DFT results

compound  symmetry  case  method  computed bandgap [eV]  experiment
monoclinic ordered Sc4Pt2CuZn0.5Cd0.5  No. 10  -  HSE06 hybrid DFT  0.00  -
triclinic Os9O10  No. 2  on the lattice of Fe9O10  HSE06 hybrid DFT  0.00  -
tetragonal CO2 (carbon dioxide)  No. 136  at 4 GPa  HSE06 hybrid DFT  8.54  -
PdAgZnAl  P-43m  -  AM05  0.00  -
Sr3MoO6  C2/m  at 10 GPa  evGW@r2SCAN  4.62  -
In2GaBNP3  P1  -  r2SCAN0  1.56  -
orthorhombic SO2 (sulfur(IV) oxide)  No. 41  at 2 GPa  DD-PBE0  6.04  -
orthorhombic RbTe  No. 55  +2.4% uniaxial strain along [100]  DFT-LDA  0.75  -
rhombohedral MgAl10O16  No. 160  +1.6% uniaxial strain along [1-100], other dimensions held  PBE0  7.19  -
orthorhombic ordered Cd0.5Zn0.5Te  No. 43  -  GLLB-SC  1.54  -
C20H16Br4FeS8Se8  P-1  +1% uniaxial strain along [010], other dimensions held  rVV10  0.00  -
cubic ZrIrCo4  No. 216  -  BLYP  0.00  -
Rb3NbTe4  I-43m  -  HSE06 hybrid DFT  1.84  -
trigonal ScCsMo2O8  No. 164  -  HSE06 hybrid DFT  5.32  -
trigonal ordered Ga0.75Al0.25Se0.625S0.375  No. 156  at 1 GPa  SOGGA  0.92  -
monoclinic ordered Zr0.5Ti0.5S0.5Se1.5  No. 6  -  HSE06 hybrid DFT  0.47  -
chalcopyrite silver aluminum diselenide  No. 122  +1.6% uniaxial strain along [110], other dimensions held  r2SCAN0  3.24  unstrained AgAlSe2 (I-42d): band gap = 2.55 eV
cubic Cs2TaBr6  No. 225  -  BEEF-vdW  0.00  -
monoclinic ordered In0.6Ga0.4Sb0.4As0.6  No. 8  -  mBJ  0.40  -
orthorhombic LiNi2  No. 74  -  HSE12s  0.00  -
tetragonal RuPd3Ge2Si2  No. 99  +1.5% biaxial strain in the (001) plane  DFT (PBEsol)  0.00  -
SnTeS4  P2/m  +1.5% shear strain between [100] and [010]  evGW@r2SCAN  1.45  -
rhombohedral Zr5Si4  No. 166  -  SG4  0.00  -
orthorhombic ordered Hf0.5Zr0.5Nb3N4  No. 69  -  OFR2  0.00  -